According to PBE+D3(BJ), WMoS₂Se₂ (P6̄m2) ((0001) biaxial strain, ε = -3%) has an E_strain of 29.37 meV per atom and an average in-plane stress (tensile positive) of -8.776 GPa. According to GGA-PBEsol, Ga₅SbAs₆ (P3m1) has a DOS near E_F (about ±0.4 eV) of 0.269 states/eV per atom. At the GGA-PBEsol level, Zn₂HfSnO₆ (R3) ((112̄0) biaxial strain, ε = +2.4%) shows an electron effective mass m* of 0.28 m_0. According to WC, LaTaO4 (P2/c) (+1% uniaxial strain along [001]) has an electron effective mass m* of 1.59 m_0. According to PET-OMat-S+D3(BJ) (machine-learned potential), Cs2Cd3As2Se (P6/mmm) has a volume per atom of 62 A^3/atom. At the GGA-PBEsol level, Ba₅Cl₂Br₈ (P4/n) shows a calculated smallest direct gap of 4.340 eV. At the GGA-PBEsol level, HgCdSe2 (P3m1) shows a ρ of 6.858 g/cm3, a nearest-neighbor distance averaged over all atoms of 2.642 Å, an a-axis lattice constant of 4.322 Å, a unit-cell parameter c of 7.049 Å and a mean Hg-site bond distance (CN = 4) of 2.653 Å. According to PET-OMat-S (machine-learned potential), LaYO3 (P3m1) (at 5 GPa) has a volume per atom of 15 A^3/atom. According to LDA, In₃PAs₂ (Imm2) (remark: doubtful) has a Debye temperature from elastic constants of 250.2 K. At the GGA-PBE level, PdNiSi₂ (Pmc2₁) ((100) biaxial strain, ε = -3%) shows an a-axis lattice constant of 3.532 Å, a unit-cell edge length b of 5.752 Å, a unit-cell parameter c of 5.248 Å, a ρ of 6.892 g/cm3, a nearest-neighbor distance averaged over all atoms of 2.328 Å and a shortest center-to-vertex distance in the Pd coordination polyhedron of 2.393 Å. At the GGA-PBE level, In₈TeSeS₆ (Cm) ((010) biaxial strain, ε = -0.5%) (remark: doubtful: the result may have an error that comes from the set-up or the analysis) shows an electron effective mass m* of 0.39 m_0. According to LDA, HfTi3S4O4 (Cmmm) has a volume per atom of 14 A^3/atom. At the GGA-PBEsol level, vacancy-ordered double perovskite cesium hexachlorotellurate (Fm3̄m) shows a volume per atom of 32 A^3/atom. As measured, it has a volume of 31.65 Å³/atom (diffraction). At the PET-OMat-S (machine-learned potential) level, TaVO₄ (Cmmm) shows a volume per atom of 12 A^3/atom. According to GGA-PBE, ScGaO₃ (Pnma) (ε_[001] = -0.75%, uniaxial) has a volume per atom of 10 A^3/atom. According to GGA-PBEsol, Ga₃AlB₂N₆ (Cm) (pressure: 4 GPa) has a maximum first-shell N–neighbour separation r_max of 2.036 Å and a relative change in volume ΔV/V_0 of -1.726 %. According to GGA-PBEsol, titania (Fd3̄m) ((001) biaxial strain, ε = +1.2%) has a ρ of 1.818 g/cm3, a nearest-neighbor distance averaged over all atoms of 1.810 Å, a shortest center-to-vertex distance in the O coordination polyhedron of 1.810 Å, a maximum first-shell O–neighbour separation r_max of 1.810 Å and a perpendicular strain ε_⊥ along the (001) normal of -1.893 %. Experiment gives unstrained TiO2 (rutile, P42/mnm) a density of 4.17 g/cm³ (given as specific gravity). According to r²SCAN, YGa₅N₆ (Cm) (remark: doubtful: it includes the strain energy of another functional's geometry) has a formation enthalpy of -0.7 eV per atom. At the revPBE level, Ge₃Si (P4̄m2) shows a C44 of 65.01 GPa, a Poisson's ratio (Voigt–Reuss–Hill average) of 0.178, a Vickers hardness (empirical model) of 7.751 GPa, a longitudinal wave speed c_L in a polycrystal of 5.548 km/s, an isotropic aggregate V_S of 3.473 km/s and a Debye temperature from elastic constants of 394.8 K. At the GGA-PBE level, CaTiO₂Se (P4/mmm) (remark: doubtful) shows a harmonic mean of the directional hole effective masses of 1.543 m_0. At the GGA-PBEsol level, zinc-blende aluminium nitride ((111) biaxial strain, ε = -2%) shows an a-axis lattice constant of 4.330 Å, a ρ of 3.354 g/cm3, a nearest-neighbor distance averaged over all atoms of 1.871 Å, a shortest center-to-vertex distance in the N coordination polyhedron of 1.871 Å, a maximum first-shell N–neighbour separation r_max of 1.889 Å and a perpendicular strain ε_⊥ along the (111) normal of 0.749 %. Experiment gives unstrained AlN (hexagonal, P63mc) a density of 3.26 g/cm³ (theoretical). Experiment gives unstrained AlN (zincblende, F-43m) a = 4.38 Å (298 K). According to PET-OMat-S (machine-learned potential), CoCuAl₂ (P4/mmm) (pressure: 10 GPa) has a volume per atom of 12 A^3/atom. According to r²SCAN, Li₂Pt (P6/mmm) has a volume per atom of 13 A^3/atom. Experiment gives Li2Pt (P6/mmm) a volume of 13.52 Å³/atom (diffraction). According to PBE+D3(BJ), Al₄Se₃Te₃ (P2/m) has a volume per atom of 24 A^3/atom. At the GGA-PBE level, carbon (Fd3̄m) shows a volume per atom of 6 A^3/atom. Experimentally, it has a volume of 5.67 Å³/atom (diffraction). According to rSCAN, Au (Fm-3m) has a DOS near E_F (about ±0.2 eV) of 0.271 states/eV per atom and a ⟨v_F⟩ of 14.25 10⁵ m/s. At the GGA-PBE level, Rb₂GeS₃ (C2/m) ((100) biaxial strain, ε = +1%) shows an a-axis lattice constant of 13.78 Å, a unit-cell edge length b of 7.072 Å, a unit-cell parameter c of 9.980 Å, a ρ of 2.869 g/cm3, a nearest-neighbor distance averaged over all atoms of 2.607 Å and a shortest center-to-vertex distance in the S coordination polyhedron of 2.187 Å. At the PW91 level, IrNi₂Au (Pmmm) (pressure: 4.5 GPa) shows a calculated bandgap energy of 0.0 eV. At the GW (G₀W₀@PBE) level, Hf₃SiO₈ (P2/m) shows a calculated bandgap energy of 4.6 eV. At the LDA level, alpha-elemental tin (Fd3̄m) ((001) biaxial strain, ε = -0.75%) shows a volume per atom of 34 A^3/atom. In experiments on unstrained Sn (Fd-3m), the volume is 34.19 Å³/atom (diffraction). According to GGA-PBE, Mg3ZnO4 (Pm-3m) (remark: without LO-TO splitting) has a highest optical phonon frequency at Γ of 506 cm-1. At the vdW-DF-cx level, monoclinic hafnium dioxide ((001) biaxial strain, ε = -0.75%) (remark: doubtful) shows a harmonic mean of the directional hole effective masses of 2.646 m_0.